Computed values

According to HISS, V5Mo (space group No. 164) (biaxial ε_∥ = +2.4%, (0001) plane) (remark: doubtful: it relaxed to a cell whose proportions differ from the given one's by over 8%) has an average volume per atom of 13.5 Å³ per atom.
According to DFT (PBEsol), Zn2SnSiN4 (space group I-4) (+2% biaxial strain in the (001) plane) has a softest optical mode frequency at q = 0 (negative if unstable) of 157.2 cm^-1, an orientationally averaged electronic relative permittivity ε_r,∞ of 6.390 and a polarization-averaged long-wavelength refractive index of 2.528.
At the DFT (r2SCAN) level, Ta5Al (space group No. 65) shows a mean density of states in a window of roughly ±0.4 eV centred on E_F of 0.920 states/eV per atom.
At the DFT (LDA) level, 3R-MoTe2 (space group No. 160) (3 GPa) shows an average volume per atom of 22.8 Å³ per atom. When MoTe2 (P63/mmc) at ambient pressure is measured, the volume is 24.96 Å³/atom (diffraction).